First-principles data

As measured, NaBiO3 (R-3) has a band gap of 2.6 eV. With DD-r2SCANH with spin-orbit coupling, we obtain for ilmenite-type sodium bismuthate a calculated Eg of 3.6 eV. Calculations on NaTl2YCl6 (I4/m) with DFT-HSE06 yield a calculated Eg of 5.1 eV. Calculations on PbUO4 (R-3m) with DD-r2SCANH with spin-orbit coupling yield a calculated Eg of 2.9 eV. With DFT-r2SCAN, we obtain for CsTh3Sb4 (R-3m) a calculated Eg of 0.0 eV. Calculations on SrLuInO4 (Pnma) with DFT-HSE06 yield a calculated Eg of 4.6 eV. With DFT-HSE06, we obtain for Na3InCl6 (P-31c) a calculated Eg of 5.4 eV. With DFT-HSE06, we obtain for Sr2Au3TaO6 (P6322) a calculated Eg of 3.2 eV. Calculations on Th2N2ICl (P4mm) with DFT-r2SCAN yield a calculated Eg of 3.0 eV. Calculations on Ca3LaBi3 (R3c) with DFT-HSE06 yield a calculated Eg of 0.4 eV. With r2SCAN+rVV10, we obtain for Cd3SiO5 (tricadmium silicate) (P4/nmm) a calculated Eg of 1.5 eV. In the lab, CuTaS3 (Pnma) shows a band gap of 1.24 eV (photoluminescence). Calculations on CuTaS3 (Pnma) with DFT-HSE06 yield a calculated Eg of 1.1 eV. With HSE06+D3, we obtain for BiCl3 (P-3) a calculated Eg of 4.7 eV. With DFT-HSE06, we obtain for TlCuZr2Se4 (R3m) a calculated Eg of 0.0 eV. Calculations on Zn2GeSe4 (I-4) with r2SCAN+rVV10 yield a calculated Eg of 1.5 eV. With DFT-HSE06, we obtain for Li7Mg2Ga7O16 (P2/m) a calculated Eg of 5.6 eV. Calculations on Li2Cr2CO2 (R-3m) with DFT-r2SCAN yield a calculated Eg of 1.7 eV. Calculations on Ba2CrO4 (Pnma) with r2SCAN+U yield a calculated Eg of 1.9 eV. Calculations on LiZn2GaO4 (Pmn21) with DFT-r2SCAN yield a calculated Eg of 2.5 eV. With DFT-HSE06, we obtain for LiPbF3 (Pm-3m) a calculated Eg of 5.3 eV. Experiment gives CdSb2O6 (P-31m) a band gap of 3.48 eV (powder, diffuse reflectance). Calculations on CdSb2O6 (P42/mnm) with DFT-HSE06 yield a calculated Eg of 2.0 eV. With GW (G₀W₀@r2SCAN), we obtain for MgTiF6 (magnesium hexafluorotitanate) (R-3) a calculated Eg of 9.4 eV. Calculations on MgIBr (P-3m1) with DD-RSH-CAM with spin-orbit coupling yield a calculated Eg of 5.1 eV. With HSE06+D3, we obtain for PbHg3Si2F18 (P-3) a calculated Eg of 4.1 eV. With DFT-r2SCAN, we obtain for MgWO3 (P-1) a calculated Eg of 0.6 eV. As measured, SnWO4 (P213) has a band gap of 2.6 eV (β, cubic). Calculations on SnWO4 (P213) with PBE0 yield a calculated Eg of 5.7 eV. With r2SCAN+rVV10, we obtain for KPdAs (P4/nmm) a calculated Eg of 0.0 eV. With HSE06+D3, we obtain for CaSiF6 (R-3) a calculated Eg of 10.2 eV. Calculations on PbZnCl6 (C2) with DFT-HSE06 yield a calculated Eg of 2.8 eV. Calculations on Nd3AlTi3O12 (P1) with DFT-HSE06 (remark: 4f levels left out) yield a calculated Eg of 3.9 eV. When LaNbO4 (monoclinic fergusonite, C2/c) is measured, the band gap is 4.35 eV (powder, UV-vis diffuse reflectance). Calculations on LaNbO4 (lanthanum niobate) (I41/amd) with DFT-r2SCAN yield a calculated Eg of 4.7 eV. In experiments on Cu2ZnI4 (I-42m), the band gap is 3.1 eV (film, optical absorption). Calculations on Cu2ZnI4 (I-4) with DFT-HSE06 yield a calculated Eg of 2.9 eV. With GW (G₀W₀@r2SCAN), we obtain for Na3NO4 (sodium orthonitrate) (R3c) (start: r²SCAN) a calculated Eg of 7.6 eV.